Computed values

HfTiCu (P63/mmc), (11-20) surface plane by r2SCAN meta-GGA => work function φ 3.93 eV
NdRuSi2 (P21/m) by r2SCAN meta-GGA => average volume per atom 18.5 Å^3/atom [measured: volume 18.17 Å³/atom (diffraction)]
Al2S3 (P321) by vdW-DF3-opt2 => total magnetic moment per atom 0.00 Bohr magnetons per atom
Cd3Al2Sn3As8 (P-42m) by HSE06 hybrid DFT => calculated smallest valence-to-conduction band separation at the same k-point 0.61 eV, calculated band gap including spin-orbit coupling 0.46 eV
ScNi3Cu2 (Cmmm), (221) surface plane, spin-restricted by r2SCAN meta-GGA => surface energy per unit area 1.95 J m-2
K2Au2TiTe4 (I222) by r²SCAN+rVV10 => total magnetic moment per atom 0.00 Bohr magnetons per atom
Fe2Pd2Pt (P4/m) by r2SCAN meta-GGA => E_form -0.20 eV/atom
Ca7Cu8MgO16 (P-4m2) by HSE06 hybrid DFT => crystal density 4.75 g/cc, energy relative to competing phases 39 meV/atom
ZrTa2C3 (C2/c) by r2SCAN meta-GGA => total magnetic moment per atom 0.00 Bohr magnetons per atom
MnGeO3 (I41/a) by HSE06 hybrid DFT (remark: the magnetic order is undecided) => largest atomic magnetic moment 4.37 μ_B, magnetisation μ_0M 0.00 T, min(E_non-FM) − E_FM -11 meV per magnetic atom [measured: MnGeO3 (orthopyroxene (enstatite type), Pbca): ordered moment 4.27 μB (for Mn, 4.2 K, first Mn sublattice, neutron diffraction)]
Sc5Ni3 (P63/mcm) by DFT (PBEsol) => E_form -0.35 eV/atom
Bi8Mo7Se14S12 (P3) by r²SCAN+rVV10 => E_form -0.69 eV/atom
LiSrCaZnPN4 (P21) by r2SCAN meta-GGA => average volume per atom 13.3 Å^3/atom
W4Si8N16F (P63/mmc) by r2SCAN meta-GGA => bulk elastic modulus 171 GPa
Zn2Be3Te5 (Cmc21), (010) surface plane by r2SCAN meta-GGA (remark: perhaps lowered by a distortion) => surface energy per unit area 0.34 J m-2
Mn2Ga3Se6 (C2/m) by HSE06 hybrid DFT => calculated smallest valence-to-conduction band separation at the same k-point 1.59 eV
Rh2Si3Te3 (Pc) by r²SCAN+rVV10 => total magnetic moment per atom 0.00 Bohr magnetons per atom
CoSc2HfO6 (Ibca) by r²SCAN+U+rVV10 => E_form -3.36 eV/atom
InGaF4 (Pnma), neutral In vacancy, In-rich by r2SCAN meta-GGA => defect formation energy 1.17 eV
TlLa11Nb4O28 (P1) by HSE06 hybrid DFT => calculated band-gap energy 4.39 eV
Ba2TiGeO6 (Pm-3m) by r²SCAN+rVV10 => average volume per atom 12.2 Å^3/atom
Ni2AlSn2 (P-3m1), (0001) surface plane, spin-restricted by DFT (PBEsol) => work function φ 4.61 eV
Ag15Ge2P15N32 (P2) by r²SCANh => total magnetic moment per atom 0.00 Bohr magnetons per atom
Co2FeSi (Cmcm), (130) surface plane by r2SCAN meta-GGA => surface energy per unit area 2.46 J m-2